{"formula": "calcium thiocyanate", "sg": "C2/m", "xc": "r2SCAN+rVV10", "remark": "without LO-TO splitting", "ω_max(Γ) [cm-1]": 2093}
{"formula": "potassium iodate", "sg": "R3c", "xc": "r2SCAN", "remark": "without LO-TO splitting", "ω_max(Γ) [cm-1]": 795}
{"formula": "PbGe2Br3Cl3", "sg": "P1", "xc": "r2SCAN+rVV10", "remark": "without LO-TO splitting", "ω_max(Γ) [cm-1]": 276}
{"formula": "CsBa₂I₄Cl", "sg": "I4/mcm", "xc": "r2SCAN+rVV10", "remark": "without LO-TO splitting", "ω_max(Γ) [cm-1]": 135}
{"formula": "Au₃NbSe₄", "sg": "P-43m", "xc": "r2SCAN+rVV10", "remark": "without LO-TO splitting", "ω_max(Γ) [cm-1]": 264}
{"formula": "Ba₂AgSb", "sg": "Fm-3m", "xc": "HSE06", "remark": "without LO-TO splitting", "ω_max(Γ) [cm-1]": 89}
{"formula": "Rb₂Hf₃O₇", "sg": "P2/m", "xc": "r2SCAN+rVV10", "remark": "without LO-TO splitting", "ω_max(Γ) [cm-1]": 836}
{"formula": "ordered Mg₀.₅Cd₀.₅SiAs₂", "sg": "P222₁", "xc": "r2SCAN+rVV10", "remark": "without LO-TO splitting", "ω_max(Γ) [cm-1]": 421}
{"formula": "NiTe2", "sg": "C2/c", "xc": "r2SCAN+rVV10", "remark": "without LO-TO splitting", "ω_max(Γ) [cm-1]": 264}
{"formula": "NaAuSe", "sg": "Cmcm", "xc": "r2SCAN+rVV10", "remark": "without LO-TO splitting", "ω_max(Γ) [cm-1]": 232}
{"formula": "CdBrF", "sg": "P4/nmm", "xc": "r2SCAN+rVV10", "remark": "without LO-TO splitting", "ω_max(Γ) [cm-1]": 369}
{"formula": "CsSnS₃", "sg": "P-1", "xc": "r2SCAN+rVV10", "remark": "without LO-TO splitting", "ω_max(Γ) [cm-1]": 470}
{"formula": "strontium magnesium tungstate", "sg": "I4/m", "xc": "r2SCAN", "remark": "without LO-TO splitting", "ω_max(Γ) [cm-1]": 853, "expt.": "highest zone-centre phonon = 857 cm⁻¹ (powder, Raman)"}
{"formula": "K₄CaBi₂", "sg": "R-3m", "xc": "r2SCAN+rVV10", "remark": "without LO-TO splitting", "ω_max(Γ) [cm-1]": 162}
{"formula": "bismuth tantalate", "sg": "C2/c", "xc": "HSE06", "remark": "without LO-TO splitting", "ω_max(Γ) [cm-1]": 914}
{"formula": "calcium hexafluorozirconate", "sg": "P4₂/m", "xc": "r2SCAN", "remark": "without LO-TO splitting", "ω_max(Γ) [cm-1]": 595, "expt.": "CaZrF6 (Fm-3m): highest zone-centre phonon = 637 cm⁻¹ (powder, 295 K, micro-Raman)"}
{"formula": "rutile MgF2", "sg": "P42/mnm", "xc": "r2SCAN+rVV10", "remark": "without LO-TO splitting", "ω_max(Γ) [cm-1]": 524, "expt.": "highest zone-centre phonon = 511.2 cm⁻¹ (rutile, single crystal, 300 K, Raman spectroscopy)"}
{"formula": "demicheleite-(Cl) (bismuth sulfochloride)", "xc": "r2SCAN+rVV10", "remark": "without LO-TO splitting", "ω_max(Γ) [cm-1]": 291}
{"formula": "monoclinic rubidium tantalate", "xc": "r2SCAN", "remark": "without LO-TO splitting", "ω_max(Γ) [cm-1]": 876}
{"formula": "Zn₂Si₂O₃(BO₃)₂", "sg": "P2₁", "xc": "r2SCAN+rVV10", "remark": "without LO-TO splitting", "ω_max(Γ) [cm-1]": 1367}
{"formula": "K₂NbSbO₆", "sg": "Fm-3m", "xc": "PBEsol", "remark": "without LO-TO splitting", "ω_max(Γ) [cm-1]": 845}
{"formula": "CuScSnS₃", "sg": "Cmc2₁", "xc": "r2SCAN", "remark": "without LO-TO splitting", "ω_max(Γ) [cm-1]": 328}
{"formula": "delafossite copper aluminum oxide", "sg": "R-3m", "xc": "r2SCAN", "remark": "without LO-TO splitting", "ω_max(Γ) [cm-1]": 773, "expt.": "highest zone-centre phonon = 767 cm⁻¹ (delafossite, powder, Raman spectroscopy)"}
{"formula": "ZnBe(CN2)2", "sg": "C222", "xc": "r2SCAN", "remark": "without LO-TO splitting", "ω_max(Γ) [cm-1]": 2116}
{"formula": "KLuO₂", "sg": "R-3m", "xc": "r2SCAN", "remark": "without LO-TO splitting", "ω_max(Γ) [cm-1]": 503}
{"formula": "antimony telluroiodide", "sg": "R3m", "xc": "HSE06+D3", "remark": "without LO-TO splitting", "ω_max(Γ) [cm-1]": 194}
{"formula": "Pb₂IF₃", "sg": "P4/nmm", "xc": "r2SCAN+rVV10", "remark": "without LO-TO splitting", "ω_max(Γ) [cm-1]": 335}
{"formula": "ordered Rb₀.₅K₀.₅IBr₂", "sg": "P2/m", "xc": "r2SCAN+rVV10", "remark": "without LO-TO splitting", "ω_max(Γ) [cm-1]": 169}
{"formula": "boron arsenate", "sg": "P-43n", "xc": "r2SCAN", "remark": "without LO-TO splitting", "ω_max(Γ) [cm-1]": 1105}
{"formula": "Cs2Ni3Se4", "sg": "Fmmm", "xc": "r2SCAN", "remark": "without LO-TO splitting", "ω_max(Γ) [cm-1]": 297}
{"formula": "bismuth niobate", "sg": "Cmc2₁", "xc": "HSE06", "remark": "without LO-TO splitting", "ω_max(Γ) [cm-1]": 908, "expt.": "BiNbO4 (Pnna): highest zone-centre phonon = 894 cm⁻¹ (powder, Raman scattering at room temperature)"}
{"formula": "elpasolite CLYC", "xc": "r2SCAN+rVV10", "remark": "without LO-TO splitting", "ω_max(Γ) [cm-1]": 290}